Task: estimate the DFT-PBE result for Pb_Pt in L11 PdPt (1/16 substitution).
Answer: substitutional energy -0.19 eV

Q: What does DFT-PBEsol give for the cubic ordered Cs₀.₂₅Rb₀.₇₅ (110) surface (Fm3̄m) (slab thickness = 4.0 Å)?
A: The average nearest-neighbour interatomic distance is 4.866 Å, the slab thickness between the outermost nuclei is 0.000 Å and the minimum interatomic distance is 4.825 Å.

Q: What does r²SCAN+rVV10 give for tetragonal yttrium indium nitride Y₂InN₃ (P4/mmm)?
A: The average volume per atom is 14.0 Å3/atom.

Q: What does RPBE give for Nb_Ta in a sheet of tantalum sulfide TaS₂ (Nb doping level: 14.3%)?
A: The WF is 5.14 eV.

Task: estimate the MACE-MPA-0 (machine-learned potential) result for the bcc Fe (001) surface (Im3̄m) (slab thickness = 21.2 Å).
Answer: surface energy 2.50 J/m²
Experimentally, Fe (Im-3m) has a mean surface energy of 1.95 J/m² (in ultra high vacuum or helium).

Q: What does PET-MAD-S 1.6 (machine-learned potential) give for a neutral Zn-on-Hg antisite (site 2 of 2) in CdHg2ZnTe4 (I-4) (32-atom cell, from the pure elements)?
A: The ΔEf is -0.63 eV.

Task: estimate the PBE+D3(BJ) result for Cl_Se (site 3 of 4) in triclinic Bi₃Sb₃Se₄Te₅ (P1) (1/8 substitution).
Answer: a-axis length 4.257 Å, length of lattice vector b 10.13 Å, c-axis lattice parameter 11.20 Å, mean dopant–neighbour distance over the 6 closest atoms 3.178 Å and relative change in volume per atom 0.827 %

Task: estimate the SevenNet-0 (machine-learned potential) result for monoclinic manganese iron gallium arsenide MnFeGaAs (P2₁).
Answer: average volume per atom 13.3 Å3/atom

Task: estimate the DFT-r2SCAN result for cubic cesium mercury bromide CsHgBr₃ (Pm3̄m).
Answer: computed VBM–CBM gap 0.00 eV
In the lab, CsHgBr3 (trigonal noncentrosymmetric, P32) shows a band gap of 3.0 eV (powder, UV-vis diffuse reflectance).

Q: What does DFT-PBEsol give for a (112̄0) slab of intermetallic SrLa (thickness ~8 Å, Ca replacing the outermost Sr atoms)?
A: The average DOS within approximately ±0.2 eV of the Fermi level is 1.875 states/eV per atom.

Q: What does rSCAN give for Zr_Sc in trigonal Ge₂S₅Sc₂ (P3̄m1) (1/8 substitution) (remark: doubtful: it includes the strain energy of another functional's geometry)?
A: The substitutional energy is 1.37 eV.

Q: What does DFT-r2SCAN give for a two-dimensional crystal of monoclinic GeSSe (P2/m) (2 monolayers)?
A: The E_vac − E_VBM is 5.94 eV.